Al2O3 (space group R3m), (11-20) surface, 6.0 Å film by HSE06 hybrid DFT => calculated smallest direct gap 5.783 eV [measured: bulk Al2O3 (α, R-3c): band gap 8.8 eV (300 K)]
Rb2O (space group R-3m), (10-11) surface, 7.3 Å film by HSE06@PBE => conduction band minimum below the vacuum level 1.32 eV
ordered Cd0.5Zn0.5Se (space group P3m1, No. 156), point defect S_Se (next to 1 Cd and 3 Zn), 1 out of 18 by revPBE+D3(BJ) => calculated largest E_g near the Fermi energy 1.072 eV, calculated gap between the highest occupied and lowest unoccupied levels 1.072 eV [measured: undoped Cd0.5Zn0.5Se (alloy, F-43m): band gap 2.1 eV (experimental value quoted from Adachi's 2009 compilation)]
SnSb2Se2Te2 (space group R-3m) by r2SCAN meta-GGA => density of states within about 0.4 eV of the Fermi energy 0.406 states/eV per atom
B2 TiRu(110) surface (space group Pm-3m, No. 221), d_slab = 10.9 Å by DFT (PBE) => surface energy σ 2.55 J/m²
In2NAs (space group P3m1, No. 156) by DFT (PBEsol) => cell volume per atom 21.3 Å³ per atom
Ti2CN(010) surface (space group C2/m, No. 12), d_slab = 6.0 Å by DFT (PBEsol) => mean nearest-neighbour (NN) spacing 1.999 angstrom, film thickness (nucleus to nucleus) 4.557 angstrom, minimum distance between any two atoms 1.947 angstrom
ordered ZnSe0.5Te0.5 (space group P-4m2, No. 115), point defect Sb_Te, 1 out of 8 by DFT (PBEsol) => cell length a 4.137 angstrom, c-axis length 5.859 angstrom, mean distance between the dopant and its 4 nearest neighbours 2.553 angstrom, per-atom volume change ΔV/V_0 -0.176 %